Calculated properties

At the r²SCAN level, Fe3NiBi8O16 (C2) shows a net magnetic moment of 0.07 μB/atom. At the r²SCAN+D4 level, La2O3 (P-3m1) (+2.4% biaxial strain in the (10-10) plane) (remark: without LO-TO splitting) shows a highest zone-center phonon frequency of 440 cm-1. Experimentally, unstrained La2O3 (P-3m1) has a highest zone-centre phonon of 408 cm⁻¹ (single crystal, Raman spectroscopy). According to HSE06@PBE, orthorhombic SnSiO4 (No. 65) (+5.4% shear strain between [100] and [001]) has a calculated band gap of 3.64 eV. According to LDA, rock-salt NbC (Fm-3m) has a volume of 10.7 Å³/atom. Experimentally, it has a volume of 11.16 Å³/atom (diffraction). At the rVV10 level, GeScGaS4 (R3m) (on the lattice of GeScSbS4) shows a mean distance to the nearest neighbour of 2.537 Å and a mean distance from the Ga site to its 3 nearest neighbours of 2.431 Å. According to LDA, a sheet of InGaTe2 (remark: doubtful) has an electron affinity of 4.12 eV. According to GGA-PBEsol, monoclinic PbGe9 (No. 8) has a density of states within about 0.2 eV of the Fermi level of 0.073 states/eV per atom. At the GGA-PBE level, tetragonal GaNi2BaSi (No. 107) shows a calculated band gap of 0.00 eV. According to PBE+D3(BJ), cubic Ag2Mg3S4 (No. 215) has an elastic constant C44 of 10.63 GPa, a Poisson's ratio (Hill average) of 0.399, a longitudinal speed of sound in a polycrystal of 4.482 km/s, a transverse speed of sound in a polycrystal of 1.840 km/s and an elastic Debye temperature of 220.2 K. At the r²SCAN level, tetragonal TiSrN2 (No. 129) (at 20 GPa) (remark: doubtful) shows a mean electron effective mass of 0.23 m_e. According to EAM (force field), cubic Al2W (No. 225) has a lowest optical phonon at the zone centre (negative if imaginary) of 170.2 cm⁻¹. According to revTPSS, orthorhombic MoW3S8 (No. 44) has a calculated band gap of 0.84 eV. In the lab, Mo0.25W0.75S2 (alloy, P63/mmc) shows an optical gap of 1.9 eV (1 layer, reflectance contrast at room temperature).